DFT results

Q: What does MACE-MPA-0 (machine-learned potential) give for Al₆N₅Sb (Cm)?
A: The B0 is 96 GPa.

Task: estimate the LDA result for B2 IrAl (Pm3̄m) (6 GPa) (remark: doubtful).
Answer: density of states within about 0.2 eV of the Fermi energy 0.244 states/eV per atom and average band velocity magnitude at EF 4.892 10⁵ m/s

Task: estimate the PBE result for K₂LiOs₂O₆ (R3̄) (-0.8% uniaxial deformation along [0001]).
Answer: average transverse strain 0.105 %

Q: What does r²SCAN give for KSb2 (Fd-3m) (remark: doubtful)?
A: The enthalpy of formation is -0.29 eV atom⁻¹.

Task: estimate the PBE result for BNbSi₂ (R3m) (8 GPa).
Answer: V/N 13.3 Å^3/atom

Q: What does PBEsol give for TaWMo (I4mm)?
A: The ρλ figure of merit for basal-plane transport is 8.858 10⁻¹⁶ Ω m² and the product of resistivity and electron mean free path along the c direction is 10.59 10⁻¹⁶ Ω m².

Q: What does PBEsol give for CoAgCu₆ (P4/mmm) ((001) in-plane biaxial strain of -2%)?
A: The density of states within about 0.2 eV of the Fermi energy is 0.617 states/eV per atom, the near-EF spin polarization is -61.77 % and the largest local spin magnetic moment μ_spin is 1.336 μB.

Q: What does GW (G0W0 from PBEsol) give for SiC (P3m1) (+2.4% biaxial strain in the (10-10) plane, other dimensions held)?
A: The calculated energy gap is 2.35 eV.
As measured, unstrained SiC (4H, P63mc) has a band gap of 3.26 eV (below 5 K).

Task: estimate the PBEsol result for ordered TiSe₀.₅S₀.₅ (Imm2).
Answer: V/N 15.4 Å^3/atom

Task: estimate the PBE result for NaAgSc₂S₄ (C2/m) (1 GPa).
Answer: mh* (harmonic average over directions) 0.510 m0

Q: What does HSEsol give for Pb2TiSnO6 (P4mm)?
A: The calculated minimum direct band gap is 3.407 eV.

Q: What does SCAN give for ordered Sn₀.₅Si₀.₅O₂ (F4̄3m) (remark: doubtful)?
A: The mh* (harmonic average over directions) is 2.529 m0.

Task: estimate the CHGNet 0.3.0 (machine-learned potential) result for IrCu₂ (P3̄m1) (-4.5% (0001) biaxial strain, out-of-plane dimension fixed) (remark: without LO-TO splitting).
Answer: highest phonon wavenumber at q = 0 (without LO–TO splitting) 265 cm-1

Task: estimate the PBEsol result for BaSrRu2O6 (Amm2) (+1% biaxial strain in the (010) plane).
Answer: V/N 12.6 Å^3/atom

Q: What does PBE give for CdCuCl₄ (I4̄)?
A: The enthalpy of formation is -0.77 eV atom⁻¹.

Task: estimate the PBEsol result for hexagonal ZnS (wurtzite starting geometry).
Answer: V/N 19.2 Å^3/atom
In the lab, it shows a volume of 19.81 Å³/atom (diffraction).